Computed values

LiMn₂S₄ in I4₁/amd, tetragonal (using the LiMn₂Se₄ cell parameters) was studied in DFT-PBE (remark: doubtful), where its electronic DOS in a window of about ±0.4 eV centered on the Fermi energy equals 0.487 states/eV per atom and its spin polarization ratio near the Fermi energy equals 73.90 %.

L12 PdFe₃ in Pm-3m, cubic (spin-restricted) was studied in r²SCAN+rVV10, where its electronic DOS in a window of about ±0.4 eV centered on the Fermi energy equals 1.827 states/eV per atom.

Ta₄FeS₈ in F-43m, cubic was studied in PET-OMat-S (machine-learned potential), where its VRH shear modulus G equals 23.64 GPa, its E_VRH equals 64.67 GPa, its c11 equals 101.8 GPa, its c12 equals 71.56 GPa, its c44 equals 31.88 GPa and its ν_VRH equals 0.368.

Al3SbAs2 in P3m1 (-1.5% biaxial strain in the (0001) plane) was studied in DFT-PBE, where its average electron effective mass equals 0.10 mₑ.

Within MACE-MPA-0 (machine-learned potential), W₂AlC in P6₃/mmc, hexagonal is found to have a volume per atom of 13.2 Å^3/atom.

Within DFT (r2SCAN), NiRu in P4/mmm, tetragonal is found to have a θ_D^el of 486.8 K.

Within WC, a sheet of GeTe is found to have a hole eff. mass (directional harmonic avg.) of 0.148 mₑ.

Sr₂CaGa₃Ge₃H₃ in R3, rhombohedral was studied in DFT-PBEsol (remark: without LO-TO splitting), where its ω_max(Γ) equals 1158 cm^-1.

CuScCl4 in P2/m was studied in DFT (r2SCAN) (remark: doubtful), where its hole eff. mass (directional harmonic avg.) equals 2.366 mₑ.

Within DFT-PBE, hcp Mg in P63/mmc is found to have a wavenumber of the lowest-lying optical phonon at the Brillouin zone centre (negative if imaginary) of 129.4 cm^-1.

ScGe₂SbSe₅ in P3m1, trigonal (+1.5% uniaxial deformation along [1-100]) was studied in hybrid DFT (HSE06), where its calculated E_g equals 0.96 eV.

KBaFe4As4 in C2/m (+1.5% biaxial strain in the (100) plane) was studied in DFT-PBEsol, where its a-axis length equals 13.30 Å, its unit cell dimension b equals 3.880 Å, its lattice constant c equals 7.713 Å, its density equals 6.097 g cm⁻³, its mean distance to the closest neighbouring atom equals 2.512 Å and its shortest bond length from As to its first coordination sphere equals 2.302 Å.

Within PET-OMat-S (machine-learned potential), Sb4S3Te3 in Immm (remark: without LO-TO splitting) is found to have an ω_max(Γ) of 216 cm^-1.

TaNb₃As₂P₂ in Cm, monoclinic (-2% (001) biaxial strain) was studied in DFT (r2SCAN), where its volume per atom equals 16.3 Å^3/atom.

LaZrNO2 in Pmma was studied in DFT (r2SCAN), where its average electron effective mass equals 0.55 mₑ.

Measurements on unstrained Li2CuW2O8 (P-1) find a volume of 10.64 Å³/atom (diffraction). Within PET-OMat-S (machine-learned potential), Li₂CuW₂O₈ in P-1, triclinic (-3% uniaxial deformation along [100]) is found to have a volume per atom of 11.1 Å^3/atom.